DFT results

We ran hybrid DFT (HSE06) on BeCO3 (space group P3_121, trigonal) and found that its calculated minimum vertical gap between the valence and conduction bands is 8.17 eV.
When AgBS3 (space group P2_1/c, monoclinic) is calculated with DFT (r2SCAN), the wavenumber of the strongest IR band is 591 cm⁻¹, the maximum IR mode intensity is 376 km/mol per formula unit, the total integrated infrared absorption intensity per unit volume is 8.91 km/mol per Å³, the fraction of the total IR intensity in the strongest line is 43 % and the ω_max(Γ) without LO-TO splitting is 745 cm⁻¹.
We ran DFT (r2SCAN) on LuMgCo4 intermetallic (space group F-43m, cubic) and found that its site magnetic moment (max.) is 1.74 μB, its μ_0M_s is 0.79 T, its spin polarization ratio at the Fermi energy (absolute value) is 64 % and its lowest energy among non-FM spin configurations, referenced to FM is 76 meV per magnetic atom.
When protactinium titanium antimonide (Pa3TiSb5) (space group P6_3/mcm, hexagonal) is calculated with r2SCAN+rVV10, the net magnetic moment μ is 0.52 μB per atom.
When TaOI2 (space group C2/m, monoclinic) is calculated with HSE06+D3, the calculated E_gap is 1.68 eV.
We ran DFT (r2SCAN) on ThMnCo4 (space group P63mc) and found that its mass density is 9.82 g cm⁻³, its cohesive energy is 4.73 eV atom⁻¹ and its electronic density of states at the Fermi level N(EF) is 0.70 per eV per atom.
We ran DFT (PBEsol) on CrMn2GaB4 (space group Pmmm) and found that its mass density is 6.79 g cm⁻³ and its electronic density of states at the Fermi level N(EF) is 0.29 per eV per atom.
We ran r2SCAN+rVV10 on KHSO4 (space group P1, triclinic) and found that its mean atomic volume is 13.0 Å³/atom. Experiment gives KHSO4 (Pbca) a volume of 13.96 Å³/atom (294 K, diffraction).